Computed values

| Formula | Symmetry | Case | Method | Remark | Result | experimental value |
|---|---|---|---|---|---|---|
| NbSiAs | P4/nmm | (001) surface, slab: large | RPBE | - | H adsorption energy (RPBE) 0.12 eV; *OH adsorption energy ΔE from RPBE 0.54 eV; relative adsorption energy Ead(H) − Ead(OH) at the RPBE level -0.42 eV | - |
| NaSiSe₂ | P2/m | - | r2SCAN+rVV10 | - | volume 25.2 Å³/atom | - |
| defect pyrochlore TaCsTeO₆ | Imma | - | r2SCAN | - | density 6.49 g/cc; decomposition energy ΔEd (compound minus competing phases) -83 meV per atom; cohesive energy 5.28 eV/atom | - |
| CuZr3S6 | P31m | - | r2SCAN | - | net magnetic moment μ 0.00 μ_B/atom | - |
| Co₃ScB₂ | P6/mmm | nonmagnetic calculation | r2SCAN | - | incompressibility 239 GPa | - |
| AgTaO3 | R-3c | - | r2SCAN | - | enthalpy of formation -2.24 eV/atom | - |
| Au₃Mn₂ | P4₁32 | - | r2SCAN | - | average surface energy of the equilibrium crystal shape 1.13 J m⁻²; flatness of the equilibrium crystal shape 1; particle elongation (Gibbs–Wulff construction) 1; equilibrium morphology sphericity 0.98; formation energy of a 5-nanometer particle -0.024 eV/atom | - |
| VLi₂F₆ | P2/m | - | r2SCAN+rVV10 | - | calculated band gap 0.50 eV | - |
| Al₂V₄CN | P3̄m1 | - | r2SCAN | - | enthalpy of formation -0.74 eV/atom | - |
| IrBaAs₂ | Cmcm | - | r2SCAN | - | volume 23.0 Å³/atom | - |
| Ba5Ta4O15 | P63mc | ion: Cu, by: interstitial, directions: 1 | a learned potential (on structures that it relaxed and DFT didn't) | - | lowest barrier to long-range interstitial Cu migration from a machine-learned interatomic potential 2.32 eV | - |
| AlCuF₄ | P2₁/c | - | r2SCAN | - | enthalpy of formation -2.91 eV/atom | - |
| BeZnSi2As4 | C2 | - | HSE06 | - | net magnetic moment μ 0.00 μ_B/atom | - |
| Ni3GeN | Pm-3m | - | r2SCAN | - | calculated band gap 0.00 eV | - |
| SnGa₃Co₄ | Im3̄m | - | r2SCAN+rVV10 | - | volume 12.4 Å³/atom | - |
| AlPtNb | Cmcm | (110) slab | r2SCAN | - | WF 4.50 eV | - |
| Hf₂TlS₄ | P2₁/m | - | r2SCAN | - | incompressibility 41 GPa | - |
| MnMgO₂ | R3̄m | - | r2SCAN+U | - | largest local moment 4.24 Bohr magnetons; μ_0M_s 0.00 T; ferromagnetic stabilization energy relative to the lowest competing magnetic order -43 meV per magnetic atom | - |
| ordered CoSe₀.₃₇₅S₁.₆₂₅ | R3 | - | the study of a magnetic slab (r2SCAN) | - | calculated surface band gap in the insulating spin channel 1.65 eV | - |
| chalcopyrite zinc germanium diphosphide | - | silicon incorporated on the phosphorus sublattice | the study of a defect (r2SCAN, against HSE06's band edges) | - | E_f(defect) at EF = (EV + EC)/2 for the most favorable chemical potentials 1.25 eV | - |
| Ti₂AgO₅ | Cmcm | - | r2SCAN | - | calculated smallest direct band-gap energy Eg,dir 0.59 eV | - |
| CuAg14Sn | Pmmm | - | r2SCAN | - | volume 17.4 Å³/atom | - |
| R-diniobium pentoxide | C2/m | - | r2SCAN | - | shear modulus G 55 GPa; E 148 GPa | Nb2O5 (P2/m): shear modulus = 58.5 GPa (polycrystal, 295 K, sonic resonance); Nb2O5 (phase not stated): Young's modulus = 150 GPa (ceramic, 293 K, hot pressed, approximate) |
| CaAs₂O₆ | C2/c | - | r2SCAN | - | density 3.28 g/cc; decomposition energy ΔEd (compound minus competing phases) 94 meV per atom; cohesive energy 4.60 eV/atom | - |
| LaGeBi2 | Pmma | - | optB86b-vdW | - | density 8.65 g/cc; decomposition energy ΔEd (compound minus competing phases) 123 meV per atom; density of states at the Fermi energy 0.41 per eV per atom | - |
| garnet-type Cr₂Li₃Na₃F₁₂ | - | - | r2SCAN+U | the magnetic order is undecided | largest local moment 2.42 Bohr magnetons; μ_0M_s 0.30 T; ferromagnetic stabilization energy relative to the lowest competing magnetic order 0.0 meV per magnetic atom | - |
| Ga₂Li₂Ge₂Si₁₀Se₂S | P3̄m1 | - | r2SCAN+rVV10 | - | net magnetic moment μ 0.00 μ_B/atom | - |
| Sr4MnO6 | R-3c | - | PBEsol | - | shear modulus G 60 GPa; E 150 GPa | - |
| LaAcO₄ | C2/m | (112̄) slab | band alignment in G0W0 (on r2SCAN's bands) | - | E_vac − E_VBM (G0W0, lowest-energy surface) 6.59 eV; G0W0 electron affinity 0.63 eV | - |
| distrontium iridium tetroxide (Sr₂IrO₄) | Cmce | - | SCAN | - | largest local moment 0.34 Bohr magnetons; μ_0M_s 0.00 T; ferromagnetic stabilization energy relative to the lowest competing magnetic order -21 meV per magnetic atom | Sr2IrO4 (K2NiF4 type): saturation moment per atom = 0.02 μB (in a saturating field, weak ferromagnetism of canted antiferromagnet, isothermal magnetisation); Sr2IrO4 (tetragonal layered perovskite, I41/acd): ordered moment = 0.36 μB (single crystal, for Ir, single-crystal neutron scattering) |
| Mo₂Cr₃O₁₂ | Pbcn | (100) slab | r2SCAN | - | IP 7.33 eV | - |
| Mo₃LiO₂N₂ | P2₁/m | - | r2SCAN | - | density 7.65 g/cc; decomposition energy ΔEd (compound minus competing phases) 29 meV per atom; cohesive energy 5.51 eV/atom; density of states at the Fermi energy 0.25 per eV per atom | - |